Computed values

Task: estimate the optB88-vdW result for LaZnSn2 (P2_1/m) (remark: doubtful: it includes the strain energy of another functional's geometry).
Answer: ΔH_f -0.40 eV atom⁻¹

Q: What does HSE06 give for LaAlSiO (P63mc) (at 7.5 GPa)?
A: The conduction-band effective mass is 0.28 m0.

Task: estimate the r²SCAN+rVV10 result for ZrSnSe4 (Imm2).
Answer: volume 26.6 A^3/atom

Task: estimate the GFN1-xTB (tight binding) result for RuO2 (P42/mnm) (+1% biaxial strain in the (110) plane).
Answer: total energy per atom referenced to zero strain 2.137 meV/atom and mean in-plane stress (negative in compression) 3.190 GPa

Q: What does RS-DDH give for TlScF6 (R-3)?
A: The calculated E_g is 7.96 eV.

Task: estimate the PBEsol result for Al8P7As (Fmm2).
Answer: conduction-band effective mass 0.31 m0

Q: What does r2SCAN give for In4GaB2As7 (Imm2)?
A: The ΔH_f is -0.12 eV atom⁻¹.

Task: estimate the PBEsol result for Ni5SnAs2 (Immm) (remark: without LO-TO splitting).
Answer: ω_max(Γ) 292 cm⁻¹

Task: estimate the HSE06+D3 result for HgF (I4/mmm) (at 1.5 GPa) (remark: doubtful: two programs disagree under rev-vdW-DF2).
Answer: calculated E_g 2.18 eV

Q: What does PET-OMat-S (machine-learned potential) give for ZrMo3V2N6 (P3m1)?
A: The ΔH_f is -0.80 eV atom⁻¹.

Q: What does r2SCAN give for InPSTe2 (Imm2)?
A: The cell length a is 4.009 angstrom, the unit cell dimension b is 5.710 angstrom, the unit-cell edge length c is 24.45 angstrom, the density is 5.140 g/cm³, the average distance from each atom to its closest neighbor is 2.700 angstrom and the minimum distance from S to its nearest neighbors is 2.608 angstrom.

Task: estimate the r2SCAN result for MnFe8Pt3 (P2/m) (remark: not the ground state; doubtful: it relaxed to a cell whose proportions differ from the given one's by over 8%; without LO-TO splitting).
Answer: ω_max(Γ) 290 cm⁻¹

Q: What does r2SCAN give for Ti2W3Ni (C2)?
A: The volume is 15.4 A^3/atom.

Task: estimate the MACE-MPA-0 (machine-learned potential) result for MoFe3B4 (Cm).
Answer: aggregate shear-wave velocity V_S 4.091 km s⁻¹ and Debye temperature from elastic wave velocities 662.5 K

Q: What does rev-vdW-DF2 give for MnS2 (P63mc) (-3.6% biaxial strain in the (0001) plane, other dimensions held)?
A: The magnetic moment is 0.84 μB per atom.

Q: What does MACE-MPA-0 (machine-learned potential) give for KMg4As3 (R-3m) (remark: without LO-TO splitting)?
A: The ω_max(Γ) is 320 cm⁻¹.

Task: estimate the PBEsol+DMFT result for BaSrRu2O6 (P6_3/mmc).
Answer: largest long-lived d-shell local moment in the paramagnetic state 0.707 Bohr magnetons, max. d-shell μ_inst 1.664 Bohr magnetons and quasi-particle mass in units of the bare band mass 1.782

Task: estimate the WC result for Ga4Al2As3Sb3 (P3m1).
Answer: volume 25.9 A^3/atom

Task: estimate the PBEsol+SOC result for C8H28F10N4O2Ti2 (P2_1/c) (at a pressure of 2.5 GPa) (remark: not the ground state; doubtful).
Answer: magnetic moment 0.00 μB per atom

Task: estimate the GLLB-SC result for GeSb4S7 (P-3m1) (under biaxial strain of +0.75% in the (0001) plane).
Answer: conduction-band effective mass 0.25 m0

Task: estimate the MACE-MPA-0 (machine-learned potential) result for potarite (PdHg) (under +3% shear between [100] and [001]).
Answer: total energy per atom referenced to zero strain 2.634 meV/atom and shear stress σ_s 1.558 GPa

Task: estimate the r2SCAN result for CrRh3 (Pm-3m) (under biaxial strain of -2% in the (001) plane).
Answer: magnetic moment 0.43 μB per atom

Q: What does PBEsol give for Os2PO5 (I4_1/amd) (uniaxial strain ∥ [001]: -1%)?
A: The volume is 11.5 A^3/atom.

Q: What does PBEsol give for Zr3PbC (Cmcm) (under biaxial strain of +1.6% in the (010) plane)?
A: The density of states N(E) averaged over approximately E_F ± 0.2 eV is 0.523 states/eV per atom, the total energy per atom referenced to zero strain is 5.841 meV/atom and the mean in-plane stress (negative in compression) is 3.048 GPa.

Q: What does r²SCAN+D3(BJ) give for C4H9NO2Se (P-1) (uniaxial strain ∥ [010]: +0.5%) (remark: doubtful)?
A: The conduction-band effective mass is 2.12 m0.

Q: What does PBEsol give for ScSH (P-6m2)?
A: The bulk modulus B is 116 GPa.

Q: What does r2SCAN give for Zr6Ge2N (P-31m) (under biaxial strain of +2% in the (11-20) plane)?
A: The volume is 20.9 A^3/atom.

Task: estimate the mBEEF result for CuHg2GaSe4 (Aem2) (remark: doubtful: it includes the strain energy of another functional's geometry).
Answer: ΔE relative to the I-4 configuration 5.997 meV/atom

Task: estimate the HSE06 result for CrF6 (R-3) (+1.5% biaxial strain in the (11-20) plane, other dimensions held).
Answer: calculated lowest direct band-gap energy E_dir 3.470 eV

Measurements on CHN5O3 (Cc) find a volume of 11.22 Å³/atom (173 K, diffraction).
Task: estimate the rVV10 result for CHN5O3 (Cc).
Answer: volume 10.9 A^3/atom

Task: estimate the r2SCAN result for Ru2CuAl6 (C2/c).
Answer: density of states N(E) averaged over approximately E_F ± 0.4 eV 0.453 states/eV per atom and ΔE relative to the Immm configuration 0.014 meV/atom

Q: What does rVV10 give for TiSHBr (R3m)?
A: The C13 is 11.22 GPa, the C33 is 51.96 GPa, the C44 is 8.23 GPa, the median energy of optical excitations is 3.639 eV and the Poisson's ratio from the Hill-averaged bulk and shear moduli is 0.280.